{"formula": "SrCrF6", "sg": "R-3m", "xc": "MACE-MPA-0 (machine-learned potential)", "volume per atom [Å^3/atom]": 14, "measured": "volume = 12.52 Å³/atom (diffraction)"}
{"formula": "CdAg3", "sg": "P63/mmc", "case": "+0.75% biaxial strain in the (0001) plane", "xc": "HSE06", "calculated band gap Eg [eV]": 0.0}
{"formula": "cubic ZrCo5", "sg": "#216", "case": "-2.4% uniaxial strain along [111]", "xc": "LDA", "electronic density of states near the Fermi level (within about 0.2 eV) [states/eV per atom]": 1.419, "spin polarisation near the Fermi level [%]": -63.88, "largest on-site spin moment [μ_B]": 1.625, "E_MCA (positive: easy axis, negative: easy plane) [meV per atom]": -0.029, "uniaxial magnetocrystalline anisotropy constant Ku (positive for easy axis) [MJ/m³]": -0.399, "mL (most magnetic element) [μ_B]": 0.071}
{"formula": "Mg6MnO8", "sg": "Fm-3m", "case": "-0.5% uniaxial strain along [001]", "xc": "vdW-DF-C09", "net spin moment [Bohr magnetons per atom]": 0.2}
{"formula": "SnSc2Te4", "sg": "I-4m2", "xc": "r²SCAN+rVV10", "effective mass of electrons [m₀]": 0.47}
{"formula": "hexagonal Ta2SiC", "sg": "#194", "xc": "PET-OMAD-S (machine-learned potential)", "bulk modulus [GPa]": 213}
{"formula": "hexagonal UFe4B", "sg": "#191", "xc": "PBEsol", "remark": "doubtful", "formation energy from the elements [eV per atom]": -0.2}
{"formula": "orthorhombic selenious anhydride (SeO2)", "sg": "#41", "xc": "r²SCAN+D3(BJ)", "remark": "doubtful", "volume per atom [Å^3/atom]": 16, "measured": "SeO2 (P42/mbc): volume = 14.65 Å³/atom (173 K, diffraction)"}
{"formula": "Mg3ZnSn2Si2O12", "sg": "P1", "xc": "HSE06@PBE", "calculated band gap Eg [eV]": 4.2}
{"formula": "tetragonal Sc2AuIn8", "sg": "#123", "xc": "HSE06", "formation energy from the elements [eV per atom]": -0.3}
{"formula": "orthorhombic SrPd2In", "sg": "#51", "xc": "vdW-DF-cx", "electronic density of states near the Fermi level (within about 0.2 eV) [states/eV per atom]": 0.400}
{"formula": "orthorhombic K2FeSe2", "sg": "#72", "xc": "TASK", "largest on-site spin moment [μ_B]": 3.526}
{"formula": "MnAl2Ge", "sg": "Cmcm", "case": "+3% biaxial strain in the (010) plane", "xc": "SCAN+rVV10", "electronic density of states near the Fermi level (within about 0.2 eV) [states/eV per atom]": 0.440, "spin polarisation near the Fermi level [%]": -54.98, "largest on-site spin moment [μ_B]": 0.676}
{"formula": "trigonal Rb3Cs3Cd6AsP5", "sg": "#157", "case": "-2.25% uniaxial strain along [1-100]", "xc": "PBEsol", "volume per atom [Å^3/atom]": 30}
{"formula": "tetragonal Ti2Nb2MoNi", "sg": "#99", "case": "+3% biaxial strain in the (110) plane, other dimensions held", "xc": "HISS", "calculated band gap Eg [eV]": 0.0}
{"formula": "KAlSeS", "sg": "P-1", "case": "P-1 order with 43% unlike pairs", "xc": "PET-OMAD-S (machine-learned potential)", "volume per atom [Å^3/atom]": 28}
{"formula": "monoclinic Cs2BaCd2Se4", "sg": "#12", "xc": "SevenNet-0 (machine-learned potential)", "lowest q = 0 optical phonon frequency ν_opt (minus sign if imaginary) [cm⁻¹]": 28.27}
{"formula": "trigonal InBi4Se7", "sg": "#164", "case": "-1% biaxial strain in the (0001) plane", "xc": "HSE06+D3(BJ)", "calculated band gap Eg [eV]": 0.0}
{"formula": "hexagonal Co6BSiGe", "sg": "#174", "case": "no spin", "xc": "LDA", "remark": "doubtful: it includes the strain energy of another functional's geometry", "ΔE vs. the FM-initialized calculation [meV per Co atom]": 15.55}
{"formula": "monoclinic RuCu11", "sg": "#12", "xc": "PBEsol", "remark": "without LO-TO splitting", "highest Γ-point phonon frequency [cm⁻¹]": 268}
{"formula": "rock-salt uranium monoantimonide", "xc": "r2SCAN", "volume per atom [Å^3/atom]": 32, "measured": "volume = 29.85 Å³/atom (diffraction)"}
{"formula": "wurtzite zinc monoselenide", "sg": "#186", "xc": "HISS", "calculated band gap Eg [eV]": 2.9, "measured": "band gap = 2.8 eV (wurtzite, 0 K, direct)"}
{"formula": "La2NiAl4Ge2", "sg": "I4/mmm", "case": "+2.4% biaxial strain in the (100) plane", "xc": "PET-OMat-S (machine-learned potential)", "volume per atom [Å^3/atom]": 21}
{"formula": "tetragonal Ti2NbCu6Al3", "sg": "#123", "case": "-1.5% biaxial strain in the (001) plane", "xc": "r2SCAN", "remark": "doubtful", "energy relative to the unstrained structure [meV per atom]": 3.869, "mean in-plane stress (negative in compression) [GPa]": -2.874}